Computed values

CdBeZn2Se2Te2 in Cmm2 by SevenNet-0+D3(BJ) (machine-learned potential) -> lowest optical phonon at the zone centre (negative if imaginary) 44.67 cm⁻¹
Sn4GeSeTe4 in #160 by GGA-PBEsol -> volume 29.1 Å³ per atom
NiCoSi2 in #123, -3.6% biaxial strain in the (100) plane by GGA-PBE -> lowest optical phonon at the zone centre (negative if imaginary) 117.4 cm⁻¹
C3Si2 in #160 by HSEsol -> calculated band gap 1.06 eV
TiSiC2 in P63mc, +3% biaxial strain in the (0001) plane, other dimensions held by GGA-PBE -> mean distance to the nearest neighbour 1.956 Å, shortest distance from Ti to its first shell of neighbours 2.021 Å, longest distance from Ti to its first shell of neighbours 2.148 Å
MoN in #194 by PET-MAD-S 1.6 (machine-learned potential) -> volume 10.0 Å³ per atom; vs measured: MoN (P63mc): volume 10.01 Å³/atom (diffraction)
Sn3Si in P-4m2 by GGA-PBEsol -> density 5.195 g/cm³, mean distance to the nearest neighbour 2.676 Å, lattice constant a 4.419 Å, lattice constant c 6.288 Å, mean distance from the Sn site to its 4 nearest neighbours 2.740 Å
Mn2Y2O7 in #227 by HSE03 -> largest spin moment on one atom 2.682 μB